First-principles data

When GdScO3 (gadolinium scandate) [Pnma] is calculated with AM05, the average volume per atom is 12 Å³/atom. Experimentally, it has a volume of 12.47 Å³/atom (diffraction).
We ran DD-RSH-CAM on CdDyCsSe3 [Cmcm] (geometry from r2SCAN plus rVV10 nonlocal correlation) (remark: 4f levels left out) and found that its computed bandgap is 3.7 eV. When CdDyCsSe3 (Cmcm) is measured, the band gap is 2.57 eV (single crystal, (010) face).
When orthorhombic palladium diselenide [Pbca] (at the r2SCAN geometry) is calculated with r2SCANh, the computed lowest direct bandgap is 1.47 eV.
When α-KLuW is calculated with revPBE+D3 (remark: the highest polar mode's), the long-wavelength transverse optical (TO) phonon frequency is 898 cm^-1.